First-principles data

| compound | space group | theory | remark | net spin moment [Bohr magnetons per atom] | experimental value |
|---|---|---|---|---|---|
| FeCo₃Se₈ | P2/m | r²SCAN+rVV10 | - | 0.25 | - |
| Bi₄Pt₃Th₃ | I4̄3d | DFT-PBE | - | 0.00 | - |
| Ba2MnCrO6 | R-3m | DFT (r2SCAN) | - | 0.10 | - |
| Rb2PoF6 | I4/m | PBE0 | - | 0.00 | - |
| Li₃Rb₂I₅ | C2/m | r²SCAN+rVV10 | - | 0.00 | - |
| Fe₃Na₇O₁₀ | C2 | r²SCAN+U | the magnetic order is undecided | 0.00 | - |
| VLi₄O₄F | Cc | DFT (r2SCAN) | - | 0.00 | - |
| LaLiAs₂ | P4/nmm | DFT-PBE | - | 0.00 | - |
| CuKSe | P6₃/mmc | HSE06+D3 | - | 0.00 | - |
| Na3SbTe3 | P31m | r²SCAN+rVV10 | - | 0.00 | - |
| Ba₂GeTe₄ | I4̄2m | r²SCAN+rVV10 | - | 0.00 | - |
| cadmium hafnate (CdHfO₃) | Pnc2 | DFT-PBE | - | 0.00 | - |
| Sn₃Au₂Sb | R3̄ | DFT (r2SCAN) | - | 0.00 | - |
| Co2V3O10 | C2 | DFT (r2SCAN) | - | 0.20 | - |
| Rh2BeAl | Fm-3m | DFT (r2SCAN) | - | 0.00 | - |
| IrCaF₇ | C2/m | DFT-PBE | - | 0.00 | - |
| orthorhombic chromium monoboride | - | DFT-PBE | - | 0.00 | - |
| Fe3Co3Si2 | R3m | DFT (r2SCAN) | - | 1.38 | Fe1.5Co1.5Si (alloy, Fm-3m): saturation moment per atom 1.405 μB (1.8 K, SQUID magnetometry) |
| Rh₅V₁₁ | P4̄m2 | DFT (r2SCAN) | - | 0.00 | - |
| schreibersite (NiFe₂P) | - | DFT-PBE | - | 1.07 | - |
| Mn₂UP₂ | I4/mmm | DFT-PBE | - | 0.00 | - |
| AlMn₄V₂Si | P4/mmm | DFT (r2SCAN) | - | 1.12 | - |
| Mn₃Si₂B₃O₁₂ | Ia3̄d | r²SCAN+U | the magnetic order is undecided | 0.70 | - |
| magnesium bromide chloride (MgBrCl) | P2/m | HSE06+D3 | - | 0.00 | - |